formula; symmetry; system; measured; functional; remark; result
delta′-NbN; P63/mmc; -1% uniaxial strain along [0001]; -; DFT-PBE; -; min. optical phonon freq. at Γ (imag. as negative) 166.1 cm⁻¹
D022 TaAl₃; I4/mmm; uniaxial strain ∥ [001]: +1%; -; PET-OMat-S (machine-learned potential); -; min. optical phonon freq. at Γ (imag. as negative) 161.1 cm⁻¹
TiW; Cmmm; uniaxial strain ∥ [010]: +1.5%; -; DFT-r2SCAN; -; min. optical phonon freq. at Γ (imag. as negative) 147.1 cm⁻¹
VFe3N; P4/mmm; -; -; DFT-PBEsol; doubtful; min. optical phonon freq. at Γ (imag. as negative) -71.50 cm⁻¹
cubic ZrO₂; -; under 6 GPa; -; DFT-PBEsol; -; min. optical phonon freq. at Γ (imag. as negative) 272.7 cm⁻¹
Mg₃SSe₂; P6̄m2; -; -; PET-OMat-S+D3(BJ) (machine-learned potential); -; min. optical phonon freq. at Γ (imag. as negative) -34.89 cm⁻¹
wurtzite BN; -; -; -; DFT-PBEsol; -; min. optical phonon freq. at Γ (imag. as negative) 468.6 cm⁻¹
IrCu; P6̄m2; -; -; DFT-PBEsol; -; min. optical phonon freq. at Γ (imag. as negative) 106.2 cm⁻¹
Ag₃Bi; Pmm2; -; -; DFT-PBEsol; -; min. optical phonon freq. at Γ (imag. as negative) 60.24 cm⁻¹
hexagonal VB₂; -; uniaxial strain ∥ [11̄00]: -1.6%; -; DFT-PBE; -; min. optical phonon freq. at Γ (imag. as negative) 461.4 cm⁻¹
LiErTa; P6₃/mmc; -; -; PET-OMat-S (machine-learned potential); -; min. optical phonon freq. at Γ (imag. as negative) 37.98 cm⁻¹
H2CdO2; P-3m1; -; -; r²SCAN+D4; -; min. optical phonon freq. at Γ (imag. as negative) 250.2 cm⁻¹
NbZrTi₂O₈; I4̄m2; -; -; MACE-MPA-0 (machine-learned potential); -; min. optical phonon freq. at Γ (imag. as negative) 101.2 cm⁻¹
C; -; sheet, +1% uniaxial strain in its plane, at right angles to a shortest lattice vector; -; AIREBO (force field); -; min. optical phonon freq. at Γ (imag. as negative) 514.9 cm⁻¹
Cd₃S₂Te; P3̄m1; -; -; PET-MAD-S 1.6 (machine-learned potential); -; min. optical phonon freq. at Γ (imag. as negative) 52.89 cm⁻¹
Cs₂LuTa₂O₈; P4/mmm; -; -; SevenNet-0 (machine-learned potential); -; min. optical phonon freq. at Γ (imag. as negative) -134.6 cm⁻¹
BaMg₂P₂; P3̄m1; ε_biax = +2.4% in the (101̄0) plane, all other strains zero; -; DFT-PBE; -; min. optical phonon freq. at Γ (imag. as negative) 85.94 cm⁻¹
In₂Se; I4/mmm; -; -; DFT-PBEsol; -; min. optical phonon freq. at Γ (imag. as negative) 66.68 cm⁻¹
ordered Ga₀.₅Al₀.₅P; R3m; in the unit cell of GaAlAs₂; -; DFT-PBEsol; -; min. optical phonon freq. at Γ (imag. as negative) 100.6 cm⁻¹
2H-WSe₂; -; ε_biax = +3.6% in the (0001) plane, all other strains zero; -; PBE+D3(BJ); -; min. optical phonon freq. at Γ (imag. as negative) 22.41 cm⁻¹
InBi; Pmmn; -3% isotropic strain within the (001) plane; -; DFT-PBEsol; -; min. optical phonon freq. at Γ (imag. as negative) 11.26 cm⁻¹
NiAg; R-3m; -; -; SevenNet-l3i5 (machine-learned potential); -; min. optical phonon freq. at Γ (imag. as negative) 101.0 cm⁻¹
AuAgZn₆; R3̄m; -; -; PET-OMAD-S (machine-learned potential); -; min. optical phonon freq. at Γ (imag. as negative) 10.04 cm⁻¹
YAlO3; I4/mcm; -; YAlO3 (orthorhombic distorted perovskite (Pbnm), Pnma): electronic permittivity = 3.625 (single crystal, along b, 300 K, spectroscopic ellipsometry); DFT-PBEsol; -; "min. optical phonon freq. at Γ (imag. as negative) -171.0 cm⁻¹; average ε∞ 4.369"